First-principles data

Task: estimate the HSE06 result for CuBS2 [Pna2_1, #33].
Answer: calculated band gap 3.36 eV
Experimentally, CuBS2 (I-42d) has an optical gap of 3.61 eV (at an unstated temperature, by diffuse reflectance, on a powder).

Task: estimate the HSE06 result for Ba3Sr2Ge2N6 [C2/c, #15].
Answer: calculated band gap 2.46 eV

Task: estimate the HSE06 result for ZnInNS [R3m, #160].
Answer: calculated band gap 1.03 eV

Q: What does r2SCAN give for Sn6GeAs7 [R-3, #148]?
A: The calculated band gap is 0.00 eV.

Task: estimate the HSE06 result for Pb2Ta2O7 [Cmc2_1, #36].
Answer: calculated band gap 4.02 eV

Task: estimate the r2SCAN result for MgCdZnAs2 [P3m1, #156].
Answer: calculated band gap 0.36 eV

Task: estimate the r2SCAN result for K5Co8S10 [P1, #1].
Answer: calculated band gap 0.50 eV

Task: estimate the HSE06 result for Sr3Sc2Ir2O12 [P4_2/n, #86].
Answer: calculated band gap 1.19 eV